Computed values

Rb2VCl3F (Immm) was studied in CHGNet 0.3.0 (machine-learned potential) (remark: not the ground state; without LO-TO splitting), where its top optical phonon equals 311 cm⁻¹. AlTlZnSe3Te (#1) was studied in PET-MAD-S 1.6 (machine-learned potential) (remark: without LO-TO splitting), where its top optical phonon equals 345 cm⁻¹. rock salt TiC (ε_[111] = -1%, uniaxial) was studied in r²SCAN (remark: without LO-TO splitting), where its top optical phonon equals 522 cm⁻¹. 3R-InCuO2 ([11-20]–[1-100] shear strain: +3.6%) was studied in HISS (remark: without LO-TO splitting), where its top optical phonon equals 705 cm⁻¹. Measurements on unstrained InCuO2 (3-layer polytype, R-3m) find a highest zone-centre phonon of 678 cm⁻¹ (powder, Raman). Hg4Zn2STe5 (#156) was studied in r²SCAN (remark: without LO-TO splitting), where its top optical phonon equals 298 cm⁻¹. Within r²SCAN, ordered PbSnS0.5Se1.5 (#25) (ε_[010] = +0.75%, uniaxial) (remark: without LO-TO splitting) is found to have a top optical phonon of 195 cm⁻¹. NiAlGe (nickel aluminum germanide) (#216) was studied in GGA-PBEsol (remark: without LO-TO splitting), where its top optical phonon equals 294 cm⁻¹. CsCl-type PdMn ([110]–[001] shear strain: +3.6%) was studied in MACE-MPA-0 (machine-learned potential) (remark: not the ground state; without LO-TO splitting), where its top optical phonon equals 202 cm⁻¹.